- beta-FeP4 (C2/c): DFT (PBEsol) calculated band gap 0.82 eV [observed: FeP4 (monoclinic, P21/c): band gap 0.32 eV (300 K, thermal gap, twice the resistivity activation energy, resistivity vs temperature)]
- GaAl2, (001) film, about 9 Å thick ({111} on the underlying cubic axes): r2SCAN meta-GGA calculated band gap 0.00 eV
- Sb2Te3 (R-3m), sheet, 3 layers: HSE06 hybrid DFT calculated band gap 0.43 eV [observed: bulk Sb2Te3 (tetradymite, R-3m): band gap 0.3 eV (298 K)]
- (001) rocksalt indium nitride surface (Fm-3m), film thickness 7.0 Å: r2SCAN meta-GGA calculated band gap 0.00 eV [observed: bulk InN (wurtzite, P63mc): band gap 0.7 eV (298 K, approximate)]
- Li<sub>2</sub>AgAuO<sub>2</sub> (Fmmm): PBE0 calculated band gap 3.01 eV
- NaLiAl<sub>2</sub>S<sub>4</sub> (P3m1): DFT (PBE) calculated band gap 0.32 eV
- Si (silicon): GLLB-SC calculated band gap 1.10 eV [observed: band gap 1.17 eV (diamond cubic, 0 K, literature experimental gap versus temperature)]
- (010) MgZnO<sub>2</sub> surface (Pmc2<sub>1</sub>), film thickness 5.6 Å: DFT-LDA calculated band gap 2.30 eV [observed: Mg0.5Zn0.5O (alloy): band gap 4.5 eV (film)]
- AlAs (aluminum arsenide), (110)-cut slab, about 14 Å thick, with nitrogen in place of the outermost arsenic: DFT (PBE) calculated band gap 0.00 eV
- Ga<sub>3</sub>AlP<sub>4</sub> (Pmm2): r2SCAN meta-GGA calculated band gap 1.96 eV
- (100) Co<sub>3</sub>Pd surface (Imm2), film thickness 7.7 Å: DFT (PBEsol) calculated band gap 0.00 eV
- Y5InN6 (C2/m): DFT (PBEsol) calculated band gap 0.66 eV
- AgP2SbSe6 (C2), sheet, 2 layers: HSE06@PBE calculated band gap 1.90 eV
- W<sub>2</sub>MoSi<sub>5</sub>Ge (P1): HSEsol calculated band gap 0.29 eV
- RhO2 (P42/mnm), (001) surface, 7.7 Å film: DFT (PBE) calculated band gap 0.00 eV
- CsKAg<sub>2</sub>TiTe<sub>4</sub> (Pma2): HSE06 hybrid DFT calculated band gap 1.55 eV
- Cu<sub>3</sub>Ni, (111)-cut slab, about 8 Å thick, with platinum in place of the outermost copper: DFT (PBE) calculated band gap 0.00 eV
- InGa<sub>5</sub>Se<sub>4</sub>S<sub>2</sub>, 2D slab: DFT-LDA calculated band gap 2.07 eV
- (100) AgInBi surface (Imm2), film thickness 6.4 Å: DFT (PBEsol) calculated band gap 0.00 eV
- CdZnAsPS<sub>6</sub> (P1): HSE06 hybrid DFT calculated band gap 2.84 eV
- (100) SnSi<sub>2</sub>CGe<sub>2</sub> surface (Imm2), film thickness 3.8 Å: DFT (PBEsol) calculated band gap 0.80 eV
- InCl (indium(I) chloride) (Cmcm): HSE06@PBE calculated band gap 1.68 eV
- SiO<sub>2</sub> (silica) (I-4), (110) surface plane, film thickness 12.5 Å: PBE+D3(BJ) calculated band gap 3.71 eV [observed: bulk SiO2 (phase not stated): band gap 9.0 eV (300 K)]
- Sr<sub>6</sub>SnGeO<sub>2</sub> (P4/mmm): DFT (PBEsol) calculated band gap 0.00 eV